Within r²SCAN, calcium metaborate (CaB2O4) [P2_1] is found to have a formation energy per atom of -2.88 eV/atom. When CaB2O4 (Pbcn) is measured, the formation enthalpy is -2022.1 kJ/mol, or -2.994 eV/atom (298 K).
Within r2SCAN+rVV10, Ru2AgP3 [P4_2/mmc] is found to have a ρ_calc of 7.37 g/cm3, an energy above the convex hull of competing phases of 364 meV atom⁻¹, a cohesive energy (E_coh) of 4.73 eV/atom and an electronic DOS g(EF) of 0.32 per eV per atom.
Within r2SCAN with spin-orbit coupling in second variation, Fe3Ge [Immm] is found to have an orbital contribution μL to the moment of the most magnetic atom in r²SCAN of 0.054 Bohr magnetons.
Tm3ScS6 [Ia-3] was studied in r²SCAN, where its bulk modulus B equals 74 GPa.
Within r²SCAN, Zr3Ta14Mn13 [P4/mmm] is found to have a rigidity modulus of 101 GPa and a Young's modulus of 260 GPa.
Within r²SCAN, bismuth uranate (Bi2UO6) [Pca2_1] is found to have a ρ_calc of 9.05 g/cm3, an energy above the convex hull of competing phases of -43 meV atom⁻¹ and a cohesive energy (E_coh) of 5.24 eV/atom.
BaGd2O4 [Pnma] was studied in r²SCAN, where its rigidity modulus equals 57 GPa and its Young's modulus equals 148 GPa.
Within r2SCAN+U, Na6Li2Co5MnW6O28 [Cm] is found to have a rigidity modulus of 21 GPa and a Young's modulus of 57 GPa.
Within r²SCAN, Fe3Ga [Pm-3n] is found to have a maximum magnetic moment on an individual atom of 2.70 Bohr magnetons, a saturation magnetisation μ_0M_s of 1.79 T, a magnitude of the spin polarization at the Fermi level of 29 % and a magnetic energy difference ΔE = E_other − EFM (lowest-energy other order) of 166.4 meV per magnetic atom. In the lab, Fe3Ga (Fm-3m) shows an ordered moment of 1.7 μB (for Fe).
Within r²SCAN, TiSn2 [P4/mmm] is found to have an atomic volume of 22.2 A^3/atom.
Within r²SCAN, MnPd2Au2 [C2/m] is found to have a ρ_calc of 13.78 g/cm3, an energy above the convex hull of competing phases of 29 meV atom⁻¹, a cohesive energy (E_coh) of 3.97 eV/atom and an electronic DOS g(EF) of 0.35 per eV per atom.
Within r²SCAN, Ni2Pt3 [C2/m] is found to have a ρ_calc of 17.11 g/cm3, an energy above the convex hull of competing phases of 40 meV atom⁻¹, a cohesive energy (E_coh) of 5.36 eV/atom and an electronic DOS g(EF) of 0.89 per eV per atom.
Within r²SCAN, CuSi2N3 (112) [Imm2] (remark: may be polar) is found to have a γ_surf of 2.29 J m⁻².
ZnNiCoScO5 [P3m1] was studied in r2SCAN+U (remark: the magnetic order is undecided), where its maximum magnetic moment on an individual atom equals 1.72 Bohr magnetons and its saturation magnetisation μ_0M_s equals 0.00 T.
WFePt2 [I4/mmm] was studied in r²SCAN, where its maximum magnetic moment on an individual atom equals 2.89 Bohr magnetons, its saturation magnetisation μ_0M_s equals 0.45 T, its magnitude of the spin polarization at the Fermi level equals 29 % and its magnetic energy difference ΔE = E_other − EFM (lowest-energy other order) equals 6.3 meV per magnetic atom.
Within r²SCAN, W2Ge [P4/nmm] is found to have a net magnetic moment μ of 0.00 μB/atom.
Mn3Fe9O16 [P2] was studied in derived from the RPA on the spins' coupling (on r2SCAN+U's orbitals), where its absolute RPA energy difference between the ferromagnetic state and the lowest-energy competing magnetic order equals 241 meV per magnetic atom.
Within r²SCAN, Sr3Sc3Sb4 [C2/m] is found to have a ρ_calc of 4.78 g/cm3, an energy above the convex hull of competing phases of 107 meV atom⁻¹, a cohesive energy (E_coh) of 3.79 eV/atom and an electronic DOS g(EF) of 0.49 per eV per atom.
Within r²SCAN, cubic perovskite sodium antimonate is found to have a high-frequency dielectric constant ε∞ (r2SCAN) of 3.74.
Within r²SCAN, SrYSnSb3 [P2_1/m] is found to have a ρ_calc of 5.37 g/cm3, an energy above the convex hull of competing phases of 68 meV atom⁻¹, a cohesive energy (E_coh) of 3.61 eV/atom and an electronic DOS g(EF) of 0.20 per eV per atom.
Within r²SCAN, YCo2Cu3 [Pmma] is found to have a ρ_calc of 7.69 g/cm3, an energy above the convex hull of competing phases of 149 meV atom⁻¹, a cohesive energy (E_coh) of 4.21 eV/atom and an electronic DOS g(EF) of 0.60 per eV per atom.
Within r2SCAN+U, Mn3FeRe3F21 [Cc] is found to have a formation energy per atom of -2.58 eV/atom.
Within r²SCAN, KOsO3 [R-3] is found to have a bulk modulus B of 84 GPa.
Within HSE06+D3, ReBr2Cl2 [P2/m] is found to have a maximum magnetic moment on an individual atom of 1.11 Bohr magnetons and a saturation magnetisation μ_0M_s of 0.00 T.